## Cl4 Mg5 Na4 Se5 (Pmn2$_1$)
DFT-r2SCAN results
remark: without LO-TO splitting
highest zone-center phonon: 347 cm-1

## CuAl4As3Se2 (I-4m2)
DFT-HSE06 results
calculated least direct gap: 1.89 eV

## Na4BeAs2 (R-3m)
DFT-r2SCAN results
magnetic moment: 0.0 μB/atom

## TiNbC (Cmmm)
DFT-r2SCAN results
calculated band gap: 0.0 eV

## Dy2 O2 Te1 (I4/mmm)
DFT-r2SCAN results
volume: 19 Å³/atom
expt.: volume 19.09 Å³/atom (diffraction)

## Ag1 F4 Sb1 (C222$_1$)
r2SCAN+rVV10 results
formation energy: -2.1 eV/atom

## LaPdH$_3$ (lanthanum palladium hydride) (Pm$\bar{3}$m)
DFT-r2SCAN results
formation energy: -0.6 eV/atom

## B2 O8 Sn4 Zn1 (P$\bar{4}$)
DFT-r2SCAN results
magnetic moment: 0.0 μB/atom